First-principles data

At the PET-OMat-S (machine-learned potential) level, orthorhombic Ni₂GeSi (Pmm2, orthorhombic) (+1% strain applied along the [100] axis) shows a volume of 12.4 Å^3/atom.
According to SevenNet-0+D3(BJ) (machine-learned potential), orthorhombic SnGa₄SiO₁₀ (Amm2, orthorhombic) has a volume of 11.2 Å^3/atom.
At the PET-OMat-S (machine-learned potential) level, Fe2Ru3Ni3 (Pmmm) (-2.4% uniaxial strain along [010]) shows a volume of 12.1 Å^3/atom.
According to rigid-ion Morse (force field), β-quartz germanium dioxide (P6₂22, hexagonal) has a volume of 17.1 Å^3/atom. Experiment gives GeO2 (P42/mnm) a volume of 9.26 Å³/atom (diffraction).
At the RPBE level, orthorhombic HfGeSi₂O₈ (Cmm2, orthorhombic) shows a volume of 9.9 Å^3/atom.
At the PET-OMAD-S (machine-learned potential) level, tetragonal TiZrN₂ (P4/mmm, tetragonal) (under biaxial strain of -2.4% in the (001) plane) shows a volume of 10.2 Å^3/atom.
According to PET-MAD-S 1.6 (machine-learned potential), tetragonal V₂Se₅ (I4/mmm, tetragonal) (P = 1.5 GPa) has a volume of 32.9 Å^3/atom.
According to DFT (PBEsol), trigonal lithium niobate (under biaxial strain of +3% in the (112̄0) plane) has a volume of 10.9 Å^3/atom. When unstrained LiNbO3 (R3c) is measured, the volume is 10.62 Å³/atom (300 K, diffraction).
According to DFT (PBE), cubic InY₃N₄ (Pm3̄m, cubic) has a volume of 14.5 Å^3/atom.
According to PET-OMat-S (machine-learned potential), cubic Co₂Mo (Fd3̄m, cubic) (under biaxial strain of +2.4% in the (001) plane) has a volume of 12.4 Å^3/atom.
At the DFT (PBE) level, monoclinic Sn₁₁Si (Cm, monoclinic) shows a volume of 35.3 Å^3/atom.
According to DFT (PBEsol), orthorhombic W₂GeSi₃ (Cmmm, orthorhombic) (P = 7.5 GPa) has a volume of 13.3 Å^3/atom.
At the PET-OMAD-S (machine-learned potential) level, cubic calcium zirconate (P = 1.5 GPa) shows a volume of 13.6 Å^3/atom. When CaZrO3 (Pm-3m) at ambient pressure is measured, the volume is 12.99 Å³/atom (diffraction).
At the SevenNet-0 (machine-learned potential) level, monoclinic Zn₅MgO₆ (Cm, monoclinic) shows a volume of 12.4 Å^3/atom.
According to PET-OMat-S (machine-learned potential), rutile-type zinc fluoride has a volume of 12.2 Å^3/atom. In experiments on it, the volume is 11.56 Å³/atom (diffraction).
According to DFT (PBE), CoAgCu2 (P6/mmm) has a volume of 16.3 Å^3/atom.
At the WC level, antiperovskite SnCo₃C (Pm3̄m, cubic) (under biaxial strain of +1.2% in the (001) plane) shows a volume of 11.3 Å^3/atom.
At the DFT (PBEsol) level, orthorhombic InTe (indium monotelluride) (Pnnm, orthorhombic) shows a volume of 29.0 Å^3/atom. In experiments on InTe (Fm-3m), the volume is 29.22 Å³/atom (diffraction).
According to DFT (PBEsol), PdAuSn8 (C222) has a volume of 24.2 Å^3/atom.
At the DFT-LDA level, trigonal Ge₇Sn (P3m1, trigonal) shows a volume of 23.6 Å^3/atom.
According to DFT (r2SCAN), Ni3Pd3Sn2 (Pmm2) has a volume of 14.4 Å^3/atom.
According to DFT (PBE), tetragonal Sn₄PbSe₅ (I4/mmm, tetragonal) has a volume of 28.5 Å^3/atom.
At the PBE+D3(BJ) level, LiCu2 (P6/mmm) shows a volume of 12.1 Å^3/atom.
At the DFT (PBEsol) level, trigonal In₂AsSb (P3m1, trigonal) shows a volume of 31.4 Å^3/atom.